DFT results

Task: estimate the SevenNet-l3i5 (machine-learned potential) result for InGaAsSb (P3m1) (-0.8% biaxial strain in the (10-10) plane).
Answer: strain-induced change in total energy 0.808 meV/atom and half-trace of the in-plane stress tensor (compression negative) -0.534 GPa

Task: estimate the RPBE result for SrMgCuBi2 (P3m1).
Answer: electronic density of states near the Fermi level (within about 0.2 eV) 0.485 states/eV per atom

Task: estimate the GGA-PBE result for ordered Mg0.375Zn0.625O (P3m1) (ε_[1-100] = +1%, uniaxial).
Answer: electron effective mass m* 0.25 m_e

Task: estimate the SevenNet-0 (machine-learned potential) result for ordered Ge0.25Si0.75 (P3m1) (-2% isotropic strain within the (10-10) plane) (remark: without LO-TO splitting).
Answer: highest optical phonon frequency at Γ 400 cm^-1
In experiments on Ge0.25Si0.75 (diamond-type random alloy, Fd-3m), the highest zone-centre phonon is 502 cm⁻¹ (film, 300 K, Raman scattering).